Simulation summary

Compound; Symmetry; System; Method; Remark; Result; observed
orthorhombic Al2ScYN4; Pmm2, #25; -; PBEsol; -; volume per atom 10.7 A^3/atom; -
tetragonal VTaO4; P-421m, #113; spins alternating (100) planes; PBEsol; -; "ρ_calc 7.542 g cm⁻³; nearest-neighbor distance averaged over all atoms 1.967 angstrom"; -
rhombohedral ordered HgS0.5Se0.5; R-3m, #166; -; PET-MAD-S 1.6 (machine-learned potential); -; formation energy per atom -0.09 eV atom⁻¹; -
trigonal Ta4SnC3Ge2; P3m1, #156; -; PET-MAD-S 1.6 (machine-learned potential); doubtful: it relaxed to a cell whose proportions differ from the given one's by over 8%; lowest zone-centre optic mode frequency (negative when imaginary) 24.98 1/cm; -
hexagonal Na6CS; P-6m2, #187; -; PBE; -; volume per atom 22.0 A^3/atom; -
HfGeZr2O8; P1; +0.75% uniaxial strain along [100]; PBE; -; "largest Ge–ligand distance in the first coordination shell 1.935 angstrom; mean strain normal to the load axis -0.183 %"; -
monoclinic AsPS3; C2/m, #12; on the lattice of AsPSe3; optB88-vdW; without LO-TO splitting; top zone-centre optical mode 436 1/cm; -
orthorhombic Hg2MgS3; Pmn21, #31; -; LAK; -; CBM effective mass 0.15 mₑ; -
orthorhombic PtCo6Fe5; Pmmm, #47; -; RPBE; -; "near-Fermi-level density of states (DOS, window half-width ≈ 0.4 eV) 0.790 states/eV per atom; spin polarization ratio near the Fermi energy -46.42 %; maximum site-projected spin moment 2.664 μ_B"; -
InGaZnO4; R3m; -; PBEsol+D3(BJ); -; lowest zone-centre optic mode frequency (negative when imaginary) 86.17 1/cm; -
MgHg3S4; Pm; -; PBEsol; -; formation energy per atom -0.48 eV atom⁻¹; -
rhombohedral InScO3; R32, #155; -; HSE06; -; computed direct gap Eg,dir 4.773 eV; -
In5Cl9; R-3c; at 6 GPa; PBEsol; -; volume per atom 22.3 A^3/atom; In5Cl9 (R-3c) at ambient pressure: volume = 28.01 Å³/atom (diffraction)
monoclinic ordered CuGa0.5Al0.5O2; C2/m, #12; -0.5% biaxial strain in the (001) plane; PBE; -; "lattice parameter a 11.55 angstrom; cell length b 2.930 angstrom; c-axis length 5.133 angstrom; ρ_calc 5.558 g cm⁻³; nearest-neighbor distance averaged over all atoms 1.892 angstrom; minimum first-shell coordination distance d_min of Ga 1.994 angstrom"; -
trigonal Zn2MgS2Se; P3m1, #156; -3% biaxial strain in the (0001) plane; PBE; -; computed band gap 1.58 eV; -
Hf2SiN4; Pm; -; LDA; -; volume per atom 13.9 A^3/atom; -
monoclinic Mo2WZrN4; P2/m, #10; -; rSCAN; -; near-Fermi-level density of states (DOS, window half-width ≈ 0.2 eV) 0.448 states/eV per atom; -
orthorhombic SnSi3CGe3; Pmm2, #25; -; LAK; -; near-Fermi-level density of states (DOS, window half-width ≈ 0.2 eV) 0.077 states/eV per atom; -
rhombohedral Ni4P3S5; R3, #146; -; LDA; -; near-Fermi-level density of states (DOS, window half-width ≈ 0.4 eV) 0.550 states/eV per atom; -
monoclinic NbScY2O7; Cm, #8; +1.2% biaxial strain in the (010) plane; PBE; -; "lattice parameter a 6.911 angstrom; cell length b 9.432 angstrom; c-axis length 5.564 angstrom; ρ_calc 3.984 g cm⁻³; nearest-neighbor distance averaged over all atoms 1.981 angstrom; minimum first-shell coordination distance d_min of O 1.830 angstrom"; -
monoclinic Ga3PAs2; Cm, #8; -1.2% uniaxial strain along [001]; PBE+D3(BJ); -; volume per atom 22.2 A^3/atom; -
CuZr; Pm-3m; -; MS2; doubtful: it includes the strain energy of another functional's geometry; formation energy per atom -0.13 eV atom⁻¹; -
orthorhombic RbCsSiBrI5; Imm2, #44; +2.4% biaxial strain in the (001) plane, other dimensions held; PBEsol; -; "E_strain 2.813 meV atom⁻¹; mean in-plane normal stress in the tension-positive convention 0.495 GPa"; -
Ga7AlP3As5; Cm; -; PBE; -; computed band gap 0.74 eV; -
4H-SiC; -; +4.5% biaxial strain in the (0001) plane, other dimensions held; GW (G0W0 from PBE); -; computed direct gap Eg,dir 4.032 eV; unstrained SiC (3C, F-43m): smallest direct gap = 6.0 eV (298 K)
rhombohedral Cu2AgCo; R-3m, #166; -; PET-OMat-S (machine-learned potential); -; "elastic constant C44 35.75 GPa; polycrystalline Poisson's ratio ν (Hill average) 0.350; aggregate compressional wave velocity VP 4.545 km s⁻¹; speed of sound (shear waves, polycrystal) 2.185 km s⁻¹; Debye temperature derived from elastic moduli 309.2 K"; -
trigonal AlAgS2; P3m1, #156; -; PBEsol; without LO-TO splitting; top zone-centre optical mode 445 1/cm; -
double perovskite TiCa2SiO6; -; -; PBE; -; "lattice parameter a 7.484 angstrom; ρ_calc 3.994 g cm⁻³; nearest-neighbor distance averaged over all atoms 1.980 angstrom; minimum first-shell coordination distance d_min of Ti 1.949 angstrom; largest Ti–ligand distance in the first coordination shell 1.949 angstrom"; a = 7.41 Å (diffraction)
trigonal ordered Ge0.25Si0.75C; P3m1, #156; on the lattice of SnSi3C4; PET-OMat-S+D3(BJ) (machine-learned potential); -; elastic constant C44 137.7 GPa; -
orthorhombic SnCu3Ni3Li; Amm2, #38; -; PBEsol; -; volume per atom 12.2 A^3/atom; -
Se; Pbam; -; r2SCAN+rVV10; doubtful; average Fermi velocity 11.70 10⁵ m/s; -
SrPbBr4; P4/nmm; at 8 GPa; r2SCAN+D3(BJ); -; volume per atom 25.5 A^3/atom; -